Simulation summary

Y₂C₃Te (C2/m) by r2SCAN+rVV10 -> formation energy -0.67 eV per atom
InPO4 (P21/c) by r2SCAN+rVV10 -> formation energy -2.23 eV per atom
Mn₅As₄ (P4̄3m) by r²SCAN -> formation energy -0.32 eV per atom
Ir3In3As4 (Im-3m) by r2SCAN+rVV10 -> formation energy -0.29 eV per atom
SrSn4S5 (I4/m) by r2SCAN+rVV10 -> formation energy -0.83 eV per atom
TaZr₃Ca₂₃RbO₃₂ (Fmm2) by r2SCAN0 -> formation energy -3.27 eV per atom
2H epsilon-GaSe by optB86b-vdW -> formation energy -0.56 eV per atom [measured: formation enthalpy = -159 kJ/mol (298 K)]
Co₄FeMn₃ (R3̄m) by r²SCAN -> formation energy -0.15 eV per atom
CuTi8Sn7F48 (P4/mmm) by r²SCAN -> formation energy -3.12 eV per atom
BiAl(BO3)2 (P-31c) by r²SCAN -> formation energy -2.48 eV per atom
GaCo₂Pr (Pmma) by r²SCAN -> formation energy -0.28 eV per atom
GaLiSe₂ (P2₁2₁2₁) by r2SCAN+rVV10 -> formation energy -0.99 eV per atom
V₂₇NbS₄₈ (C2/m) by r²SCAN -> formation energy -1.14 eV per atom
Nb₅Se₄ (I4/m) by r2SCAN+rVV10 -> formation energy -0.82 eV per atom
Sn₃AlTi₅ (Pnma) by r²SCAN -> formation energy -0.36 eV per atom
GaPbF₇ (Imma) by SCAN -> formation energy -2.33 eV per atom
CdMgGe₂As₄ (I4̄) by r2SCAN+rVV10 -> formation energy -0.24 eV per atom
Ba2MgO3 (Immm) by r2SCAN+rVV10 -> formation energy -2.72 eV per atom
CuRu (P4/nmm) by r²SCAN -> formation energy 0.16 eV per atom
PbBaTe₂ (R3̄m) by r2SCAN+rVV10 -> formation energy -1.27 eV per atom
MoWSr₂O₈ (I4̄) by r²SCAN -> formation energy -2.83 eV per atom
HfGe₇O₁₆ (P2) by HSE -> formation energy -1.88 eV per atom
Sr3MgTa2O9 (P21/c) by r²SCAN -> formation energy -3.32 eV per atom
ordered Mg₀.₂₅Cd₀.₇₅O (R3̄m) by r²SCAN -> formation energy -1.64 eV per atom
Al₅Cu₂Li₃S₁₀ (P2₁) by r²SCAN -> formation energy -1.27 eV per atom
Ga₁₀ZnPdTi₄ (Immm) by r²SCAN -> formation energy -0.47 eV per atom
SnIn₂HgP₄ (I4̄) by GGA-PBEsol -> formation energy -0.09 eV per atom
Ni6Cr2O9 (P-31m) by HSE -> formation energy -1.70 eV per atom
WFeCoCs₃N₄ (P1) by r²SCAN -> formation energy -0.32 eV per atom
Sr₂BaAs₂S₆ (Cc) by optB86b-vdW -> formation energy -1.35 eV per atom
Ac₂AsN (P2₁/m) by r²SCAN -> formation energy -1.48 eV per atom
Cu₅La₃ (Pnma) by r²SCAN -> formation energy -0.15 eV per atom